compound & space group & method & volume [Å3/atom] & measured \\
\hline
Rb2CrVF6 & I4/mmm, no. 139 & r2SCAN+U & 15.0 & - \\
LaNi2B3 & C2/m, no. 12 & PBE & 12.3 & - \\
Co4Be3Si & Im-3m, no. 229 & r2SCAN & 8.9 & - \\
BeF2 (beryllium fluoride) & P63/mmc, no. 194 & r2SCAN & 18.6 & BeF2 (P6222): volume 12.43 Å³/atom (diffraction) \\
Tb3ScS6 & R3, no. 146 & r2SCAN & 24.4 & - \\
ordered Ta0.5Nb0.5C & R-3m, no. 166 & r2SCAN & 11.2 & - \\
K2CaZrSe4 & C2/c & r2SCAN+rVV10 & 27.5 & - \\
LaMnSb2 & P4/nmm, no. 129 & r2SCAN & 26.8 & - \\
MnOF2 & Cc, no. 9 & r2SCAN+U & 10.5 & - \\
RbPd3As2 & C2/m, no. 12 & r2SCAN+rVV10 & 20.9 & - \\
RbLi2PS4 & I-42m & HSEsol & 21.8 & - \\
MgZnTi2O6 & R3, no. 146 & r2SCAN & 10.3 & - \\
ZrTiN2Cl2 & P21/m, no. 11 & r2SCAN+rVV10 & 18.3 & - \\
BeMnCl4 & Cmcm, no. 63 & r2SCAN+U & 21.5 & - \\
TlSn2SbO8 & Immm, no. 71 & r2SCAN+rVV10 & 12.4 & - \\
TlHg2AuO4 & I4/m, no. 87 & rev-vdW-DF2 & 18.5 & - \\